Calculated properties

- Sc2Ni2Sn (P4/mbm), +1.5% uniaxial strain along [001]: PBE density of states within about 0.2 eV of the Fermi level 0.726 states/eV per atom, energy relative to the unstrained cell 0.965 meV/atom, uniaxial stress, positive in tension 1.153 GPa
- RuCuTi2 (P4/mmm): PET-OMat-S (machine-learned potential) lowest optical phonon at the zone centre (negative if imaginary) 142.2 cm⁻¹
- DyNi2B2 (C2/c): PBE volume 12.1 Å³/atom
- gamma-cesium tin bromide: LDA hole mass (harmonic mean over directions) 1.002 m_e
- Ga2SeTe2, 2D form: PBE mean distance to the nearest neighbour 2.701 Å, height between the outermost atoms 6.659 Å, lattice constant a 3.907 Å, mean distance from the Ga site to its 6 nearest neighbours 2.816 Å
- SnGe3Se4 (Pm), +3% biaxial strain in the (001) plane: LDA hole mass (harmonic mean over directions) 0.539 m_e, energy relative to the unstrained cell 12.40 meV/atom, mean in-plane stress, positive in tension 2.696 GPa
- Al4PSb3 (Pmm2), +2% biaxial strain in the (001) plane: PBE+D3 calculated band gap 0.66 eV
- NiTa2O6 (P-1): r²SCAN (remark: doubtful: it includes the strain energy of another functional's geometry) formation energy -2.57 eV/atom
- AgBr, sheet: vdW-DF ionization energy 6.55 eV
- NiMnSb (I-4m2): PBEsol (remark: not the ground state) volume 16.5 Å³/atom; vs measured: NiMnSb (F-43m): volume 17.29 Å³/atom (diffraction)
- AsP2 (P21/m): PBE+D3(BJ) volume 17.4 Å³/atom
- PtNiCo2 (P4mm): PBEsol lowest optical phonon at the zone centre (negative if imaginary) 144.7 cm⁻¹